First-principles data

Q: What does SCAN+rVV10 give for Zr2Te4SeS in Pm (remark: doubtful: the cells may differ in a second way, such as a distortion that only some of them made, so their differences needn't come from the stated change)?
A: The cell volume per atom is 27 Å^3/atom.

Task: estimate the DFT (PBEsol) result for In5As2Sb3 in I-4m2.
Answer: cell volume per atom 32 Å^3/atom

Task: estimate the AM05 result for Sc2Se2Te in Immm (biaxially strained by +1.5% in the (100) plane).
Answer: cell volume per atom 27 Å^3/atom

Task: estimate the MEAM (force field) result for CoNi4 in Immm.
Answer: cell volume per atom 11 Å^3/atom

Task: estimate the optPBE-vdW result for Ga4P3As in Amm2.
Answer: cell volume per atom 22 Å^3/atom

Task: estimate the DFT (PBEsol) result for sphalerite (ZnS).
Answer: cell volume per atom 19 Å^3/atom
Experiment gives ZnS (F-43m) a volume of 19.84 Å³/atom (diffraction).

Task: estimate the r²SCAN50 result for cubic CdO2.
Answer: cell volume per atom 12 Å^3/atom

Task: estimate the r2SCAN meta-GGA result for Ba3In2O6 in I4/mmm.
Answer: cell volume per atom 17 Å^3/atom
In experiments on it, the volume is 17.29 Å³/atom (diffraction).

Task: estimate the SCAN+rVV10 result for InAl2NAs2 in I-4m2.
Answer: cell volume per atom 19 Å^3/atom

Q: What does DFT (PBEsol) give for MgZnGe2As4 in I-4?
A: The cell volume per atom is 23 Å^3/atom.

Q: What does BLYP give for CoAgTe4 in P2/m (pressure: 1.5 GPa)?
A: The cell volume per atom is 28 Å^3/atom.

Q: What does HSEsol+SOC give for La4Hg3Ga in R-3m?
A: The cell volume per atom is 28 Å^3/atom.

Task: estimate the PET-OMat-S (machine-learned potential) result for MgYAgCu in F-43m.
Answer: cell volume per atom 20 Å^3/atom

Task: estimate the DFT (PBEsol) result for LiCaP in P-62m.
Answer: cell volume per atom 19 Å^3/atom

Task: estimate the DFT (PBEsol) result for HfCoZn in Cmcm (+1.5% uniaxial strain along [100]).
Answer: cell volume per atom 15 Å^3/atom

Task: estimate the rev-vdW-DF2 result for WSTe in R3m (pressure: 3 GPa).
Answer: cell volume per atom 20 Å^3/atom

Task: estimate the r²SCAN+SOC result for HfTiOS in P63mc.
Answer: cell volume per atom 13 Å^3/atom

Q: What does SevenNet-0 (machine-learned potential) give for ZrAuGa in C2/m?
A: The cell volume per atom is 19 Å^3/atom.

Task: estimate the DFT (PBEsol) result for half-Heusler ScPdSb in F-43m.
Answer: cell volume per atom 21 Å^3/atom

Task: estimate the r²SCAN+D3(BJ) result for MgH4O2I2 in C2/m.
Answer: cell volume per atom 19 Å^3/atom

Q: What does DFT (PBEsol) give for K4CaSnSe2Te2 in Pm?
A: The cell volume per atom is 40 Å^3/atom.

Task: estimate the DFT-LDA result for Pb2Ge3 in R-3m.
Answer: cell volume per atom 28 Å^3/atom

Task: estimate the HISS result for Co2FeAl in Fm-3m.
Answer: cell volume per atom 12 Å^3/atom

Q: What does mBEEF give for Zr2MoMg in P4/mmm?
A: The cell volume per atom is 20 Å^3/atom.

Task: estimate the r2SCAN meta-GGA result for CdZnSSe in P3m1.
Answer: cell volume per atom 24 Å^3/atom

Task: estimate the DFT-LDA result for WCl3 in R-3c (remark: doubtful: a missing or small moment may come from starting with too little spin, or none).
Answer: cell volume per atom 20 Å^3/atom

Task: estimate the HISS result for As2CuO4 in P4/ncc (remark: not the ground state).
Answer: cell volume per atom 13 Å^3/atom
As measured, As2CuO4 (P42/mbc) has a volume of 14.69 Å³/atom (diffraction).

Task: estimate the r2SCAN meta-GGA result for RhCu in P4/nmm.
Answer: cell volume per atom 13 Å^3/atom

Task: estimate the DFT (PBEsol) result for Fe2PtPd in P4/mmm.
Answer: cell volume per atom 13 Å^3/atom

Task: estimate the r2SCAN meta-GGA result for β-MoB.
Answer: cell volume per atom 10 Å^3/atom
Measurements on MoB (I41/amd) find a volume of 10.23 Å³/atom (diffraction).

Task: estimate the r2SCAN meta-GGA result for Be2CdZn2S5 in R3m (pressure: 12 GPa).
Answer: cell volume per atom 16 Å^3/atom

Q: What does r²SCAN+D3(BJ) give for TiPtS3Se in P3m1 (biaxially strained by +1.6% in the (0001) plane)?
A: The cell volume per atom is 20 Å^3/atom.